Computed values

Ca2BiSb2 (Immm, #71), +1.2% equibiaxial strain in (100); PET-MAD-S 1.6 (machine-learned potential); volume: 31 Å^3/atom
Nb6Mo5W (Imm2, #44); PET-MAD-S 1.6 (machine-learned potential); volume: 17 Å^3/atom
Cs4AuIBrCl (P2/m); DFT (PBEsol); volume: 47 Å^3/atom
Na2PtI6 (R-3, #148), uniaxial [11-20] strain of +3%; r²SCAN+D3(BJ); volume: 35 Å^3/atom
YRhTe (F-43m, #216); PET-OMAD-S (machine-learned potential); volume: 22 Å^3/atom
Ca2Y4SO7 (R3m, #160); r2SCAN meta-GGA; volume: 17 Å^3/atom
CsVS2 (C2/c, #15), uniaxial [010] strain of -3%; SevenNet-l3i5 (machine-learned potential); volume: 32 Å^3/atom
LiTaN2 (I-42d); PET-MAD-S 1.6 (machine-learned potential); volume: 13 Å^3/atom
In2GaAl2P3Sb2 (Cm, #8); r2SCAN meta-GGA; volume: 26 Å^3/atom
Ga6P3As2Sb (P3m1); DFT (PBEsol); volume: 22 Å^3/atom
LiHIBr (Cm, #8); DFT-LDA; volume: 23 Å^3/atom
BaMg2P2O8 (R-3); SevenNet-0 (machine-learned potential); volume: 13 Å^3/atom
HfRh2Zn (P4/mmm); HSEsol+SOC; volume: 15 Å^3/atom
TaIrRhZn (Imm2, #44); DFT (PBEsol); volume: 14 Å^3/atom
HfZrV2Ge2 (I4mm, #107); mBEEF; volume: 16 Å^3/atom
KLaZr2O6 (P4/mmm, #123); SevenNet-0 (machine-learned potential); volume: 15 Å^3/atom
InGa4AlN6 (P3m1, #156); mBEEF; volume: 12 Å^3/atom
Hf2Ti2Al3 (P6/mmm, #191); DFT-LDA; volume: 17 Å^3/atom
InB3N4 (Pm, #6); r2SCAN meta-GGA; volume: 9 Å^3/atom
TiP2S6 (R3, #146); PET-OMAD-S+D3(BJ) (machine-learned potential); volume: 20 Å^3/atom [expt.: TiP2S6 (Fdd2): volume = 24.13 Å³/atom (diffraction)]
PdAuIn2 (P-3m1, #164), +1.5% equibiaxial strain in (0001); DFT-LDA; volume: 21 Å^3/atom
half-Heusler LiCdP (F-43m); PET-OMAD-S (machine-learned potential); volume: 18 Å^3/atom
Ga2Al2BP5 (R3m, #160); r2SCAN meta-GGA; volume: 19 Å^3/atom
RhSbO4 (Cmmm, #65); r2SCAN meta-GGA; volume: 11 Å^3/atom
titanium tritelluride (TiTe3) (P21/m, #11); DFT-LDA; volume: 26 Å^3/atom
Cu2CdSnSe3S (Cm, #8); r²SCAN+D3(BJ)+SOC; volume: 23 Å^3/atom
L12 Ni3Sn (Pm-3m, #221); MACE-MPA-0 (machine-learned potential); volume: 13 Å^3/atom [expt.: volume = 13.03 Å³/atom (diffraction)]
IrAl3 (P-3m1, #164); revTPSS; volume: 15 Å^3/atom
lead tetrachloride (PbCl4) (I-42m, #121); r²SCAN+D3(BJ); volume: 31 Å^3/atom [expt.: PbCl4 (C2/c): volume = 30.40 Å³/atom (150 K, diffraction)]
Zn4HgSTe4 (R3m); r2SCAN meta-GGA; volume: 28 Å^3/atom
HfSn3S5Se3 (R3m, #160); DFT (PBEsol); volume: 24 Å^3/atom
CdAlPSe (R3m); B1WC; volume: 23 Å^3/atom